Computed values

Task: estimate the DFT (PBE) result for TaNb2N3 in P-6m2 (+1.5% biaxial strain in the (0001) plane).
Answer: density of states N(E) averaged over approximately E_F ± 0.2 eV 0.098 states/eV per atom

Task: estimate the DFT (PBEsol) result for SnCs2GeBr3Cl3 in Pmmm ((001) biaxial strain, ε = -3%).
Answer: longest center-to-vertex distance in the Cl coordination polyhedron 2.787 Å and strain perpendicular to the (001) plane 1.128 %

Q: What does DFT-LDA give for WHfO5 in I4mm?
A: The average electron effective mass is 0.42 m_e.

Task: estimate the PBE+D3(BJ) result for tetragonal LaOBiS2 (under uniaxial strain of +0.75% in the [110] direction).
Answer: strain energy per atom 0.566 meV per atom and uniaxial stress (tension positive) 1.072 GPa

Task: estimate the DFT (PBEsol) result for Ni4GeSi3 in Pm (-1.2% biaxial strain in the (001) plane).
Answer: mean atomic volume 12.1 Å³ per atom

Task: estimate the DFT (PBEsol) result for ZnYPO in R-3m.
Answer: mean atomic volume 16.0 Å³ per atom

Task: estimate the PBE+D3(BJ) result for Ge2CO2 in I-4m2 ((001) biaxial strain, ε = -0.5%).
Answer: strain energy per atom 0.544 meV per atom and mean in-plane stress (negative in compression) -1.381 GPa

Q: What does DFT (PBEsol) give for AlSc2N3 in P-3m1 (ordered, space group P3m1, 17% unlike pairs)?
A: The volumetric mass density is 4.308 g/cm3, the mean NN distance is 2.160 Å, the lattice parameter a is 3.069 Å and the lattice constant c is 15.01 Å.

Q: What does DFT (PBE) give for GaBiO2Te in I4mm?
A: The density of states N(E) averaged over approximately E_F ± 0.2 eV is 0.212 states/eV per atom.

Task: estimate the DFT-LDA result for cubic SrTiO3 in Pm-3m (+1.5% uniaxial strain along [111]) (remark: doubtful).
Answer: lowest Γ-point phonon frequency excluding acoustic modes (imaginary reported as negative) -84.73 1/cm

Q: What does r2SCAN meta-GGA give for Sn3N4 in I-43d (remark: doubtful)?
A: The hole effective mass (harmonic mean over directions) is 1.327 m_e.

Measurements on BN (hexagonal, P63/mmc) find a highest zone-centre phonon of 1370 cm⁻¹ (Lorentz oscillator parameters from literature infrared data).
Q: What does DFT (PBE) give for wurtzite boron nitride (remark: without LO-TO splitting)?
A: The highest phonon wavenumber at q = 0 (without LO–TO splitting) is 1111 1/cm.